Calculated properties

* HgZn7Se4S4 (space group Pm, #6): PBE lattice constant a 6.928 Å, lattice constant b 3.992 Å, lattice constant c 13.11 Å, density 5.048 g/cm³, mean distance to the nearest neighbour 2.407 Å, β of the conventional cell 90.16 °
* AlGaN2 (space group P3m1): PBEsol mean electronic relative permittivity 5.235, long-wavelength refractive index (mean over directions) 2.288, birefringence (extraordinary less ordinary index) 0.037; vs expt.: Al0.5Ga0.5N (alloy, P63mc): electronic permittivity = 4.4 (film, in the basal plane, infrared ellipsometry)
* TaNbS2Se2 (space group P3m1, #156): PBE (remark: doubtful: it includes the strain energy of another functional's geometry) formation energy -0.95 eV/atom
* NiFePBr, free-standing 2D crystal: LDA (remark: without LO-TO splitting) highest zone-center phonon frequency 457 cm-1
* delafossite CuInO2: GLLB-SC hole mass (harmonic mean over directions) 2.873 m_e
* MgSiN2 (space group R3m, #160), constrained to the MgGeN2 lattice: PBE+D3(BJ) (remark: doubtful) hole mass (harmonic mean over directions) 0.791 m_e
* β-GaS (space group P63/mmc), +0.75% uniaxial strain along [1-100]: PBE+D3(BJ) (remark: without LO-TO splitting) highest zone-center phonon frequency 358 cm-1; vs expt.: unstrained GaS (layered hexagonal, P63/mmc): highest zone-centre phonon = 359 cm⁻¹ (Raman spectroscopy)
* cubic Na3SbS4: revPBE calculated band gap 2.09 eV